Calculated properties

Q: What does PBE+D3(BJ) give for a sheet of Mg2SnSe6Te?
A: The computed VBM–CBM gap is 1.05 eV.

Task: estimate the GGA-PBEsol result for HfCrAgS$_4$ (P2/m).
Answer: maximum local spin moment 2.764 μB

Task: estimate the PBEsol+D3(BJ) result for PbCsCl$_2$Br (P4/mmm) (+1.2% biaxial strain in the (100) plane).
Answer: atomic volume 36.7 Å^3/atom

In experiments on Ca2NH (Fd-3m), the volume is 16.28 Å³/atom (293 K, diffraction).
Task: estimate the SevenNet-0+D3(BJ) (machine-learned potential) result for calcium nitride hydride (P$\bar{3}$m1).
Answer: atomic volume 15.9 Å^3/atom

Q: What does rev-vdW-DF2 give for MoTiTe$_4$ (P$\bar{6}$m2) (+3% biaxial strain in the (0001) plane, other dimensions held)?
A: The electronic density of states near the Fermi level (within about 0.2 eV) is 0.307 states/eV per atom and the average in-plane stress (tensile positive) is 3.516 GPa.

Q: What does r²SCAN+SOC give for TaLi$_7$O$_6$ (R3)?
A: The atomic volume is 9.1 Å^3/atom.

Q: What does GGA-PBE give for Hf$_2$InSc$_2$N$_5$ (R$\bar{3}$m) (at 3 GPa)?
A: The atomic volume is 12.9 Å^3/atom.

Q: What does HSEsol give for an atomically thin sheet of InSbSeTe$_2$ (remark: doubtful)?
A: The conduction band minimum below the vacuum level is 4.81 eV.

In the lab, Cu8Cs3Se6 (C2/m) shows a volume of 22.98 Å³/atom (diffraction).
Task: estimate the PET-OMat-S (machine-learned potential) result for Cu$_8$Cs$_3$Se$_6$ (C2/m).
Answer: atomic volume 22.9 Å^3/atom

Experimentally, RbBr (Fm-3m) has a band gap of 7.2 eV (NaCl structure).
Task: estimate the GW (G₀W₀@PBE) result for rock-salt rubidium bromide (Fm$\bar{3}$m).
Answer: computed VBM–CBM gap 6.83 eV

Task: estimate the optB88-vdW result for GeSi$_2$N$_4$ (P2$_1$/m).
Answer: atomic volume 11.3 Å^3/atom

Task: estimate the rVV10 result for SnGeSb$_4$Te$_8$ (R$\bar{3}$m).
Answer: single-crystal elastic constant C33 45.76 GPa and single-crystal elastic constant C44 28.41 GPa

Experimentally, Cu (Fm-3m) has a volume of 11.81 Å³/atom (diffraction).
Q: What does r2SCAN meta-GGA give for Cu (Fm-3m)?
A: The atomic volume is 11.5 Å^3/atom.

Task: estimate the r2SCAN meta-GGA result for Sn$_2$Cu$_3$Ni$_3$ (R$\bar{3}$m) (at 10 GPa).
Answer: electronic density of states near the Fermi level (within about 0.2 eV) 0.411 states/eV per atom

Q: What does PET-OMAD-S+D3(BJ) (machine-learned potential) give for ordered In$_{0.5}$Ga$_{1.5}$O$_3$ (Cm) (+1.5% biaxial strain in the (001) plane)?
A: The atomic volume is 11.5 Å^3/atom.

Q: What does GGA-PBEsol give for Sn$_4$WTi (Fdd2)?
A: The electronic density of states near the Fermi level (within about 0.4 eV) is 0.575 states/eV per atom.

When ScPO4 (I41/amd) is measured, the optical gap is 7.0 eV (single crystal, excitonic).
Task: estimate the HSE06 hybrid DFT result for zircon-type scandium orthophosphate.
Answer: computed VBM–CBM gap 6.80 eV

Task: estimate the GW (G₀W₀@PBE) result for SbF3 (Fm-3m).
Answer: computed smallest valence-to-conduction band gap at the same k-point 4.791 eV

Q: What does GGA-PBEsol give for Ga$_2$InAlO$_6$ (P$\bar{3}$m1) (+0.75% biaxial strain in the (10-10) plane)?
A: The computed smallest valence-to-conduction band gap at the same k-point is 1.892 eV.

Q: What does r2SCAN meta-GGA give for TaSi$_3$C$_4$ (P3m1) (+3% uniaxial strain along [11-20])?
A: The average strain perpendicular to the loading direction is -0.525 %.

Task: estimate the GFN1-xTB (tight binding) result for SnSi$_2$Ge$_3$ (P3m1) (-1.6% biaxial strain in the (11-20) plane).
Answer: energy relative to the unstrained structure 4.723 meV atom⁻¹ and average in-plane stress (tensile positive) -1.858 GPa

Task: estimate the PBE+D3(BJ) result for AlB$_7$P$_8$ (Imm2).
Answer: cell parameter a 3.274 Å, unit-cell edge length b 27.70 Å, lattice parameter c 5.762 Å, mass density 2.228 g/cm^3 and average nearest-neighbor distance ⟨d$_{NN}$⟩ 1.882 Å

In experiments on Ga0.75Al0.25N (alloy, P63mc), the band gap is 3.95 eV (film, 106 nm, 300 K, spectroscopic ellipsometry).
Task: estimate the HSE06@PBE result for ordered Ga$_{0.75}$Al$_{0.25}$N (Pm) (-1% biaxial strain in the (001) plane).
Answer: computed smallest valence-to-conduction band gap at the same k-point 3.835 eV

Q: What does GGA-PBEsol give for CoTiSi (P$\bar{6}$2m)?
A: The cell parameter a is 5.966 Å, the lattice parameter c is 3.685 Å, the mass density is 5.917 g/cm^3, the average nearest-neighbor distance ⟨d$_{NN}$⟩ is 2.394 Å, the minimum first-shell coordination distance d$_{min}$ of Si is 2.309 Å and the maximum first-shell Si–neighbour separation r$_{max}$ is 2.591 Å.

Q: What does GGA-PBE give for SnCe$_2$SiO$_8$ (I$\bar{4}$m2) (+2% biaxial strain in the (110) plane, other dimensions held)?
A: The energy relative to the unstrained structure is 11.10 meV atom⁻¹ and the average in-plane stress (tensile positive) is 5.954 GPa.

Q: What does SevenNet-l3i5 (machine-learned potential) give for quartz (silicon dioxide) (P3$_2$21)?
A: The ΔE (vs. I$\bar{4}$m2 phase) is -20.93 meV atom⁻¹.

Task: estimate the AM05 result for ZnAg$_3$ (Pm$\bar{3}$m).
Answer: atomic volume 16.0 Å^3/atom

Task: estimate the PBE+D3(BJ) result for ordered SbTe$_{0.5}$Se$_{0.5}$ (P3m1) (remark: without LO-TO splitting).
Answer: highest Γ-point phonon frequency 181 cm-1

Experimentally, unstrained CaBe2As2 (P-3m1) has a = 3.876 Å (Guinier powder X-ray diffraction).
Task: estimate the r2SCAN meta-GGA result for CaBe2As2 (P-3m1) (-1% uniaxial strain along [0001]).
Answer: cell parameter a 3.886 Å, lattice parameter c 6.731 Å, mass density 3.923 g/cm^3, average nearest-neighbor distance ⟨d$_{NN}$⟩ 2.438 Å, minimum first-shell coordination distance d$_{min}$ of Ca 2.930 Å and maximum first-shell Ca–neighbour separation r$_{max}$ 2.930 Å

Q: What does DFT-LDA give for an atomically thin sheet of MoSTe (+3% biaxial strain in its plane)?
A: The energy relative to the unstrained structure is 24.54 meV atom⁻¹ and the mean normal membrane stress (tension positive) is 3.897 N/m.

Task: estimate the GGA-PBEsol result for Al$_2$In$_2$S$_5$O (C2) (+2% uniaxial strain along [100]).
Answer: atomic volume 17.9 Å^3/atom

Q: What does GGA-PBE give for Al$_8$Mn$_4$Zr (I4/mmm)?
A: The mass density is 4.723 g/cm^3, the average nearest-neighbor distance ⟨d$_{NN}$⟩ is 2.559 Å, the cell parameter a is 8.694 Å, the lattice parameter c is 4.901 Å and the average distance from the Zr site to its 20 nearest neighbors is 3.145 Å.